First-principles data

| Crystal | Space group | System | measured | Method | Remark | Result |
|---|---|---|---|---|---|---|
| MgBi2HfO6 | R3, #146 | - | - | PBEsol | without LO-TO splitting | highest zone-center phonon frequency 675 cm⁻¹ |
| Co2FeAl | Fm-3m | -1.5% uniaxial strain along [111] | - | SevenNet-0 (machine-learned potential) | - | energy relative to the unstrained cell 2.056 meV/atom; uniaxial stress, positive in tension -3.873 GPa |
| BaZnAgSnGe | Imm2, #44 | - | - | PET-OMAD-S (machine-learned potential) | without LO-TO splitting | highest zone-center phonon frequency 179 cm⁻¹ |
| TiV4W | F-43m | -2% biaxial strain in the (001) plane | - | PBEsol | without LO-TO splitting | highest zone-center phonon frequency 412 cm⁻¹ |
| Zr3MoRh2 | P4/mmm, #123 | - | - | PBEsol | without LO-TO splitting | highest zone-center phonon frequency 240 cm⁻¹ |
| LaOsSi3 | I4mm, #107 | ε_biax = -1% in the (001) plane | - | PET-OMat-S (machine-learned potential) | - | lowest optical phonon at the zone centre (negative if imaginary) 114.6 cm⁻¹ |
| VB3 | R-3m, #166 | in the unit cell of WB3 | - | r2SCAN | - | resistivity from phonons at 300 K (in the basal plane) 48.65 μΩ cm; resistivity from phonons at 300 K (along c) 44.28 μΩ cm; electron-phonon coupling constant λ 0.778; electrons' mean free path at 300 K 2.777 nm |
| MgK2ZnH5F | I4mm, #107 | - | - | PBEsol | doubtful: the cell and its end members may not have kept one structure | energy of mixing from MgK2ZnF6 and MgK2ZnH6 in the Fm-3m structure -8.971 meV/atom |
| Zn2SSe | I-42d | - | - | N12 | - | formation energy -0.70 eV per atom |
| NaTlCdTe2 | C2/m, #12 | - | - | PBEsol | - | lowest optical phonon at the zone centre (negative if imaginary) 21.78 cm⁻¹ |
| VFeSb | F-43m, #216 | uniaxial strain ε = +1% along [001] | - | WC | - | volume 15.7 Å³ per atom |
| Ga5AlN6 | P3m1, #156 | - | - | GFN1-xTB (tight binding) | - | volume 12.8 Å³ per atom |
| LiBeAs | P63mc, #186 | - | - | PBEsol on HSE06 bands with spin–orbit coupling | - | electron mobility at 300 K (mean over directions) 95.85 cm²/(V s); electron mobility at 300 K (in the basal plane) 123.7 cm²/(V s); electron mobility at 300 K (along c) 40.11 cm²/(V s); hole mobility at 300 K (mean over directions) 493.4 cm²/(V s); hole mobility at 300 K (in the basal plane) 266.9 cm²/(V s); hole mobility at 300 K (along c) 946.5 cm²/(V s) |
| fergusonite yttrium orthoniobate | C2/c, #15 | - | volume = 12.22 Å³/atom (diffraction) | r2SCAN | - | volume 12.3 Å³ per atom |
| CuAgHgSnS4 | I-4, #82 | +2.25% biaxial (001) strain at constant perpendicular cell length | - | r2SCAN | without LO-TO splitting | highest zone-center phonon frequency 313 cm⁻¹ |
| L12 Pt3In | - | ε_biax = -0.8% in the (111) plane | - | HSE06 | without LO-TO splitting | highest zone-center phonon frequency 191 cm⁻¹ |